Calculated properties

NiO(001) surface in Fm-3m, 8.4 Å thick film | PBE (remark: not the ground state) | average nearest-neighbor distance: 2.082 Å | extent of the slab's atomic coordinates along the surface normal: 6.348 Å | separation of the closest pair of atoms: 2.074 Å
Ru2Cl3Br3 in Amm2, v(Br)[0] (site 2 of 2), vs. pure elements, 32 atoms/cell | r2SCAN (remark: doubtful: it includes the strain energy of another functional's geometry) | ΔEf: 2.2 eV
Sb2STe2 in P3m1, v(Sb)[0] (site 5 of 6), 45 atoms/cell | PBE+D3 | theoretical widest gap in the density of states around EF: 0.236 eV | theoretical ε(lowest unoccupied) − ε(highest occupied): 0.000 eV
chalcopyrite CuInSe2 in I-42d | r2SCAN | volume per atom: 25 A^3/atom [measured: volume = 24.29 Å³/atom (diffraction)]
Al2B2P3N in Fmm2 | PBEsol | bulk modulus B0: 138 GPa
sylvite (KCl), (001) surface, 12.5 Å thick film | PBE | ionization potential: 6.2 eV [measured: KCl (Fm-3m): ionisation energy = 8.6 eV (slow-electron absorption)]
Ge2Al2Se5 in P-3m1, sheet, layer count 2 | rVV10 | average DOS within approximately ±0.2 eV of the Fermi level: 0.028 states/eV per atom
rammelsbergite (NiAs2) in Pnnm, (010) surface, 11.5 Å thick film | PBE (remark: doubtful: it includes the strain energy of another functional's geometry) | γ_surf: 0.9 J m-2
MnP-type VAs(100) surface in Pnma, 11.7 Å thick film | PBE | workfunction: 4.7 eV
ScAlSe3 in P3m1, Sn(Al), 1 of 7 replaced | r2SCAN+D3(BJ) | theoretical widest gap in the density of states around EF: 1.123 eV | theoretical ε(lowest unoccupied) − ε(highest occupied): 0.314 eV
In3Al2P3As2 in R3m | PET-MAD-S 1.6 (machine-learned potential) | lowest optical-branch frequency at the BZ center (negative for an imaginary mode): 36.95 cm⁻¹
SnGeO4(010) surface in Cmmm, 6.6 Å thick film | HSE06@PBE | theoretical direct band gap: 2.892 eV
Ga2PAs in Pm, Si(As) (site 1 of 3), 1 of 6 replaced | PET-MAD-S 1.6+D3(BJ) (machine-learned potential) | ΔE_sub: 1.3 eV
B1 NbC(001) surface, 6.7 Å thick film | PBEsol | workfunction: 3.6 eV [measured: NbC (Fm-3m): work function = 4.02 eV (298 K)]
Al2SiO5 in Cmcm | PBEsol | G_VRH: 122.4 GPa | aggregate Young's modulus Y (VRH): 310.2 GPa | Poisson's ratio (Voigt–Reuss–Hill average): 0.268 | vL (polycrystal): 10.32 km/s | polycrystalline transverse sound velocity: 5.812 km/s | θD from the mean sound velocity: 915.9 K [measured: Al2SiO5 (Pnma): Debye temperature = 809 K (single crystal, from elastic constants, mean sound speed from measured single-crystal elastic constants); Al2SiO5 (Pnnm): transverse speed of sound = 5.65 km/s (Voigt average of Brillouin elastic constants of Vaughan and Weidner); Al2SiO5 (andalusite, Pnnm): longitudinal speed of sound = 9.763 km/s (single crystal, Voigt average of single-crystal stiffnesses, Brillouin scattering); Al2SiO5 (sillimanite, Pnma): shear modulus = 91.5 GPa (single crystal, 298 K, isotropic average), Young's modulus = 235.9 GPa, Poisson's ratio = 0.271 (single crystal, 298 K, Hill average from single-crystal elastic constants, Brillouin scattering)]
In4AsP3 in P-43m, v(P)[0], 32 atoms/cell | r2SCAN | average outward relaxation of the first-neighbor shell around the defect: -0.252 Å | maximum host-atom displacement: 0.380 Å
TaNbO5 in Pm, Mo(Ta), 1 of 4 replaced | revTPSS (remark: doubtful: it includes the strain energy of another functional's geometry) | ΔE_sub: 3.7 eV
MgCd2Zn2HgO6 in Cm | SevenNet-l3i5 (machine-learned potential) | heat of formation: -1.3 eV/atom
Sn2GeSi3N8 in Imm2, neutral F interstitial, 28-atom cell | PBE | maximum host-atom displacement: 0.155 Å
ScSe, (110) film, about 12 Å thick, with tellurium in place of the outermost selenium | LDA | average DOS within approximately ±0.2 eV of the Fermi level: 0.612 states/eV per atom
MoSTe in R3m, sheet, 2 layers | r2SCAN+D3(BJ) (remark: doubtful) | workfunction: 6.0 eV
lonsdaleite (C), (10-11) surface, 4.8 Å film with H-terminated surfaces | non-SCC DFTB+LJ (tight binding) | theoretical direct band gap: 8.866 eV [measured: bulk C (diamond, Fd-3m): smallest direct gap = 7.3 eV (Γ25'v to Γ15c)]
NbVCO in R3m | r2SCAN | unit-cell edge length a: 3.066 Å | lattice constant c: 15.34 Å | density: 6.856 g/cm^3 | average nearest-neighbor distance: 2.098 Å | separation of the closest pair of atoms: 1.984 Å
Li2CdZnP2 in R3m, neutral Zn vacancy, 24-atom cell | LDA | theoretical widest gap in the density of states around EF: 0.857 eV | theoretical ε(lowest unoccupied) − ε(highest occupied): 0.000 eV
CuAl(110) surface in P4/mmm, 4.1 Å thick film | PET-OMat-S (machine-learned potential) | γ_surf: 1.2 J m-2
monoclinic NaOH(010) surface, 15.2 Å thick film | PBEsol | ionization potential: 3.7 eV
PdNiSi2 in Pmm2 | SevenNet-l3i5 (machine-learned potential) (remark: doubtful: it relaxed to a cell whose proportions differ from the given one's by over 8%) | heat of formation: -0.4 eV/atom
VSe2, Sb substituting for V in a sheet, under +1.6% of biaxial strain in its plane, 1 in 12 | PBEsol (remark: not the ground state) | ΔE_sub: 2.4 eV
TaWS3Te in P3m1, v(W)[0], 24 atoms/cell | r2SCAN+D3(BJ) | average DOS within approximately ±0.4 eV of the Fermi level: 0.493 states/eV per atom
h-MgO(10-10) surface in P63/mmc, 9.1 Å thick film | HSE06@PBE | theoretical direct band gap: 4.635 eV [measured: bulk MgO (Fm-3m): band gap = 7.7 eV (direct, optical)]
KYF4(11-20) surface in R-3m, 5.9 Å thick film | rev-vdW-DF2 (remark: doubtful: it includes the strain energy of another functional's geometry) | γ_surf: 0.5 J m-2
cubic ZrC(001) surface, 7.0 Å thick film | PBEsol | workfunction: 3.9 eV [measured: ZrC (Fm-3m): work function = 3.5 eV]